Computed values

[DFT-LDA] C16H8F6O6S2 in P-1, at 1 GPa (remark: doubtful): electron band mass = 2.82 m_0
[SevenNet-l3i5+D3(BJ) (machine-learned potential)] Kr in R-3m, at 8 GPa: V/N = 33 A^3/atom
[DFT (PBEsol)] FeLiC2O6 in R-3, no. 148 (remark: not the ground state): E_f = -1.5 eV/atom
[optB88-vdW] Ni7PtGe4 in P-3m1, no. 164: calculated band gap = 0.0 eV
[SevenNet-0 (machine-learned potential)] sigma-nickel diphosphate in P21/c, no. 14 (remark: not the ground state): V/N = 11 A^3/atom [observed: volume 10.42 Å³/atom (diffraction)]
[r2SCAN meta-GGA] Sc4SiSe2S in Cmmm, no. 65: V/N = 20 A^3/atom
[MACE-MPA-0 (machine-learned potential)] Zn3Pt4Mn in Pmmm, no. 47: V/N = 15 A^3/atom
[EAM (force field)] Cu3Ti2 in I4/mmm, no. 139, shear strain of +0.75% between the [001] and [100] directions: strain energy = 0.179 meV per atom, shear stress = 0.604 GPa
[r2SCAN+D3(BJ)] wurtzite-derived orthorhombic zinc tin nitride in Pna21, no. 33: V/N = 13 A^3/atom
[DFT (PBEsol)] Pd3Ru in Pm-3m, no. 221 (remark: without LO-TO splitting): highest phonon wavenumber at q = 0 (without LO–TO splitting) = 227 cm-1
[PET-MAD-S 1.6 (machine-learned potential)] Sn3GePb10 in R3m: C44 = 11.08 GPa, νH = 0.338, isotropic aggregate VP = 2.607 km s⁻¹, transverse sound velocity vt of the polycrystalline aggregate = 1.291 km s⁻¹, Debye temperature from elastic constants = 127.5 K
[PET-OMAD-S (machine-learned potential)] Pb2SnSiP4 in I-4: E_f = 0.1 eV/atom
[rev-vdW-DF2] C5H13N3O3 in P-1, -2% biaxial strain in the (001) plane (remark: doubtful): harmonic mean of the directional hole effective masses = 7.486 m_0
[DFT (PBEsol)] Fe3Co2 in C2/c: wavenumber of the lowest-lying optical phonon at the Brillouin zone centre (negative if imaginary) = 175.8 cm-1
[MACE-MPA-0 (machine-learned potential)] RuCr7 in I4/mmm, no. 139: wavenumber of the lowest-lying optical phonon at the Brillouin zone centre (negative if imaginary) = 144.3 cm-1
[DFT-LDA] MnPdSeS3 in Cm (remark: doubtful: it includes the strain energy of another functional's geometry): E_f = -0.5 eV/atom
[DFT (PBEsol)] BaIn4Sb2 in C2/m, +0.75% shear strain between [001] and [010]: mean nearest-neighbour distance = 2.981 Å, distance from barium to the closest atom in its first coordination shell = 3.569 Å, d_max from Ba to its first coordination shell = 4.191 Å
[r2SCAN meta-GGA] PdFe5Cr in R3m, no. 160 (remark: doubtful): V/N = 13 A^3/atom
[r2SCAN+rVV10] NiV8 in I4/mmm, no. 139: V/N = 13 A^3/atom
[r2SCAN meta-GGA] Al2CuNiCo in P3m1, no. 156, under 9 GPa: density of states within about 0.2 eV of the Fermi energy = 0.511 states/eV per atom
[SevenNet-0 (machine-learned potential)] ZnAuCo2Ba4 in P-6m2, no. 187: C44 = 1.72 GPa, νH = 0.373, isotropic aggregate VP = 1.700 km s⁻¹, transverse sound velocity vt of the polycrystalline aggregate = 0.766 km s⁻¹, Debye temperature from elastic constants = 75.61 K
[PET-OMat-S (machine-learned potential)] Al4CuRu3 in Cmmm, no. 65: E_f = -0.6 eV/atom
[DFT (PBEsol)] CoNi5Al2 in I4/mmm: E_f = -0.4 eV/atom
[MS-B86bl] MgCu2-type Fe2Zr: net magnetic moment μ = 1.1 μB per atom [observed: saturation moment per atom 1.07 μB (C15)]